Calculated properties

rhombohedral Pb2SnBr6 (R-3m, No. 166) by rVV10 => volume 35.2 Å³ per atom
trigonal ScInPbCl6 (P312, No. 149) by PET-OMat-S (machine-learned potential) => volume 33.3 Å³ per atom
rhombohedral Cs2Sn2O3 (R-3m, No. 166) by MACE-MPA-0 (machine-learned potential) => volume 29.1 Å³ per atom; vs experimental value: Cs2Sn2O3 (Pnma): volume 26.63 Å³/atom (diffraction)
rhombohedral HfPt2S6 (R-3, No. 148) by HSE06+D3(BJ) => volume 19.0 Å³ per atom
monoclinic BaSrMg2Zn4Ge4 (C2/m, No. 12) by PET-OMat-S (machine-learned potential) => volume 21.9 Å³ per atom
trigonal KNaSnF6 (P312, No. 149) by MS1 => volume 17.7 Å³ per atom; vs experimental value: KNaSnF6 (Pna21): volume 15.98 Å³/atom (diffraction)
orthorhombic TaPd5 (Cmmm, No. 65), +0.8% (010) biaxial strain by DFT-HSE06 => volume 15.2 Å³ per atom
tetragonal MnAlSi (I4/mmm, No. 139) by PET-OMat-S (machine-learned potential) => volume 13.7 Å³ per atom
monoclinic TeSe2 (C2/m, No. 12), +2% [001] uniaxial strain by optB86b-vdW (remark: doubtful: it relaxed to a cell whose proportions differ from the given one's by over 8%) => volume 26.9 Å³ per atom
orthorhombic PdSb2 (palladium diantimonide) (Pnnm, No. 58), -1.2% [010] uniaxial strain by DFT-PBEsol => volume 23.3 Å³ per atom; vs experimental value: unstrained PdSb2 (Pa-3): volume 22.45 Å³/atom (diffraction)
tetragonal TaRh (P4/mmm, No. 123) by AM05 => volume 15.4 Å³ per atom
tetragonal TaMoVCrC2 (P4mm, No. 99), +1% [110] uniaxial strain by PET-OMat-S (machine-learned potential) => volume 11.7 Å³ per atom